{"compound": "Hf3ZrS8", "space_group": "C2/m", "system": "+3% biaxial strain in the (100) plane", "method": "PBE+D3(BJ)", "hole mass (harmonic mean over directions) [m_e]": 0.696, "mean in-plane stress, positive in tension [GPa]": 4.522}
{"compound": "BaSrHf2O6", "space_group": "P4/mmm", "system": "-2% biaxial strain in the (001) plane", "method": "GGA-PBE", "volume [Å³ per atom]": 14.0}
{"compound": "GaB3N3P", "space_group": "#25", "system": "at 8 GPa", "method": "GFN1-xTB (tight binding)", "hole mass (harmonic mean over directions) [m_e]": 0.619}
{"compound": "HfZr", "space_group": "P-6m2", "system": "at 4.5 GPa", "method": "GGA-PBEsol", "volume [Å³ per atom]": 21.2}
{"compound": "cadmium antimonide", "space_group": "#225", "method": "GGA-PBEsol", "volume [Å³ per atom]": 25.7, "experiment": "CdSb (Pbca): volume = 28.46 Å³/atom (diffraction)"}
{"compound": "TiPd2Zn", "space_group": "#123", "system": "(001) in-plane biaxial strain of +1%", "method": "GGA-PBEsol", "strain normal to the (001) plane [%]": -0.895}
{"compound": "SnGe2Si3N8", "space_group": "#6", "system": "-2% strain applied along the [001] axis", "method": "HSE06@PBE", "calculated band gap [eV]": 3.85}
{"compound": "rutile hafnium oxide", "method": "GGA-PBE", "lattice constant a [Å]": 4.868, "lattice constant c [Å]": 3.231, "density [g/cm³]": 9.130, "mean distance to the nearest neighbour [Å]": 2.099, "experiment": "HfO2 (tetragonal, P42/nmc): density = 10 g/cm³"}